PET-OMat-S (machine-learned potential) predicts that beta-silver(I) telluride ((001)-plane biaxial strain: +4.5%) has an E(ε) − E(0) of 17.60 meV atom⁻¹ and a mean in-plane stress σ_∥ (positive = tensile) of 2.159 GPa.
r²SCAN predicts that Ga6PAs2Sb3 in P3m1, No. 156 (in the In6PAs2Sb3 lattice) (remark: without LO-TO splitting) has a highest optical phonon frequency at Γ of 281 1/cm.
GGA-PBE gives rutile HfO2 in P42/mnm (+3.6% uniaxial strain along [100], other dimensions held) an E(ε) − E(0) of 12.81 meV atom⁻¹ and a uniaxial stress (+ tensile, − compressive) of 8.910 GPa.
GGA-PBEsol predicts that Al4SbAs3 in P-43m, No. 215 ((001)-plane biaxial strain: +1.5%) has an E(ε) − E(0) of 3.298 meV atom⁻¹ and a mean in-plane stress σ_∥ (positive = tensile) of 1.435 GPa.
LDA gives a freestanding sheet of Cd2SSe (remark: doubtful) an electron affinity χ of 5.03 eV.
PET-OMat-S (machine-learned potential) gives CoCuAl2 in P4/mmm a Hill-averaged shear modulus G_H of 66.39 GPa, a VRH Young's modulus of 172.0 GPa, an elastic constant C11 of 193.8 GPa, an elastic constant C12 of 115.6 GPa, an elastic constant C13 of 121.0 GPa and an elastic constant C33 of 163.4 GPa.
Experimentally, unstrained CaSO4 (Cmcm) has a volume of 12.73 Å³/atom (diffraction). MACE-MPA-0 (machine-learned potential) gives anhydrite (calcium sulphate) (under uniaxial strain of +1.6% in the [100] direction) a cell volume per atom of 13.3 Å³/atom.
GGA-PBE gives SnSi3O8 in C2, No. 5 a m_h* (harmonic average over directions) of 3.758 m_0.